DFT results

Sr(N₃)₂ (strontium azide) (Fddd, #70) / HSE / calculated electronic band gap: 4.97 eV
TiNb3O6 (R-3) / DD-RSH-CAM with spin-orbit coupling / calculated electronic band gap: 1.51 eV
TiGe (Cmcm, #63) / r²SCAN+rVV10 / calculated electronic band gap: 0.00 eV
Ga₆Sr₅O₁₄ (Cmc2₁, #36) / HSE / calculated electronic band gap: 4.73 eV
Mg2Pt3In (P4/mmm) / r²SCAN+rVV10 / calculated electronic band gap: 0.00 eV
rock-salt calcium telluride / r²SCAN+rVV10 / calculated electronic band gap: 1.88 eV [experiment: optical gap 4.1 eV]
Mg3MoN4 (Pmn21) / HSE / calculated electronic band gap: 4.27 eV
ZnCdGe₂P₄ (I4̄, #82), start: r²SCAN / GW (G₀W₀@r²SCAN) / calculated electronic band gap: 1.88 eV
ZnCa₂O₃ (Cmc2₁, #36) / HSE / calculated electronic band gap: 4.08 eV
SnRb₂As₂ (Ibam, #72) / an optimally tuned hybrid with spin-orbit coupling / calculated electronic band gap: 1.90 eV
MgAg₂GeSe₄ (I4̄, #82) / HSE06 with spin-orbit coupling / calculated electronic band gap: 1.52 eV
In₂Hg₃Se₆ (R3, #146) / HSE / calculated electronic band gap: 0.96 eV
HfAg₂S₃ (Cmce, #64) / DD-RSH-CAM with spin-orbit coupling / calculated electronic band gap: 2.13 eV
Sn₁₅HfMg₁₆O₄₈ (R3, #146) / r²SCANh / calculated electronic band gap: 4.56 eV
Th4Ge3N2 (C2/m) / HSE / calculated electronic band gap: 0.00 eV
Al₂Si₂O₇ (C2/c, #15) / HSE / calculated electronic band gap: 7.20 eV
PbZn15Ta8N24 (P1) / r²SCANh / calculated electronic band gap: 2.32 eV
TiLu₂O₅ (Ama2, #40) / HSE / calculated electronic band gap: 4.90 eV
Y₂ZnCo₂C₁₂N₁₂ (P1, #1), non-spin-polarized / r²SCAN / calculated electronic band gap: 2.09 eV
ordered ZnSe₀.₂₅S₀.₇₅ (R3m, #160) / HSE / calculated electronic band gap: 2.72 eV
Bi₃Au₂ (P6₃/mmc, #194) / HSE / calculated electronic band gap: 0.00 eV
TlHgSe (C2/m) / HSE / calculated electronic band gap: 0.87 eV
Y8TiSi7O28 (Cm), no spin / r²SCAN0 / calculated electronic band gap: 7.61 eV
ZrSbH (P-6m2) / HSE06 with spin-orbit coupling / calculated electronic band gap: 0.00 eV
SrGeO₄H₂ (Cc, #9) / HSE / calculated electronic band gap: 5.79 eV
TiNbCu (P4/nmm) / r²SCAN / calculated electronic band gap: 0.00 eV
LaB₂O₄Cl (P1̄, #2) / an optimally tuned hybrid with spin-orbit coupling / calculated electronic band gap: 8.59 eV
Zn₂(PO₄)(OH) (zinc hydroxyphosphate) (P1̄, #2) / HSE / calculated electronic band gap: 5.42 eV
SnZn₂S₄ (I4̄2m, #121) / HSE / calculated electronic band gap: 2.80 eV
Bi₂P₄O₁₃ (C2/c, #15) / HSE / calculated electronic band gap: 6.39 eV
RuCa₄N₄ (P1̄, #2) / r²SCAN / calculated electronic band gap: 0.09 eV
Rh₄HfMg₃ (P4/mmm, #123) / r²SCAN / calculated electronic band gap: 0.00 eV